Simulation summary

When diantimony tetroxide (SbO₂) [I4₁/amd, no. 141] is calculated with MACE-MPA-0 (machine-learned potential), the formation energy is -1.34 eV per atom. When Sb2O4 (phase not stated) is measured, the formation enthalpy is -213 kcal/mol (298 K).
When an ultrathin sheet of Sb₂SeTe₂ is calculated with DFT (PBE) (remark: doubtful), the theoretical smallest direct gap is 0.992 eV.
When bismuth oxyfluoride (BiOF) [Pbcm, no. 57] is calculated with r2SCAN meta-GGA, the volume is 14.7 Å³ per atom. Measurements on BiOF (P4/nmm) find a volume of 14.66 Å³/atom (diffraction).
When Li₉Tb₂Co₃As₇ [P-6, no. 174] is calculated with DFT (PBE), the formation energy is -0.56 eV per atom.
We ran PET-OMat-S (machine-learned potential) on HfTiSi₄ [F222, no. 22] and found that its bulk modulus is 134 GPa.
We ran r2SCAN meta-GGA on MnSnN2 [C2/m] and found that its largest spin moment on one atom is 4.430 μB.
When double perovskite Cs2CuBiCl6 [Fm-3m] (at 8 GPa) is calculated with DFT (PBEsol), the hole mass (harmonic mean over directions) is 0.340 m_e.
We ran MACE-MPA-0+D3(BJ) (machine-learned potential) on 15R-zinc sulphide [R3m, no. 160] and found that its volume is 19.5 Å³ per atom. Experimentally, it has a volume of 19.85 Å³/atom (15-layer polytype, diffraction).
We ran DFT (PBEsol) on RbLi₂PbSe₄ [I4mm, no. 107] and found that its theoretical band gap is 0.00 eV.
We ran PET-OMat-S (machine-learned potential) on Y₃Sc₂Al₂N₇ [R3m, no. 160] (remark: without LO-TO splitting) and found that its highest zone-center phonon is 635 cm⁻¹.
When TiW2NbC4 [Pmm2] is calculated with r2SCAN meta-GGA, the density of states within about 0.2 eV of the Fermi level is 0.525 states/eV per atom.
We ran r2SCAN+rVV10 on InGa3Se4 [P3m1] (+1% biaxial strain in the (0001) plane) and found that its theoretical smallest direct gap is 0.896 eV.
When ThOs₂Si₂ [I4/mmm, no. 139] (uniaxially strained by +3% along [001], zero transverse strain) is calculated with SevenNet-0 (machine-learned potential), the energy relative to the unstrained cell is 10.06 meV/atom and the uniaxial stress, positive in tension is 5.807 GPa.
We ran DFT (PBE) on Mg2Zn4SSe5 [P3m1] (+0.8% biaxial strain in the (0001) plane) and found that its volume is 24.3 Å³ per atom.
We ran DFT (PBE) on CuMn₂BiTe₄ [Cm, no. 8] (+1.5% isotropic strain within the (010) plane) and found that its longest distance from Bi to its first shell of neighbours is 3.149 Å and its strain normal to the (010) plane is -1.750 %.
We ran PBE0@PBE on zinc tungstate (ZnWO₄) [P2/c, no. 13] and found that its theoretical band gap is 5.36 eV.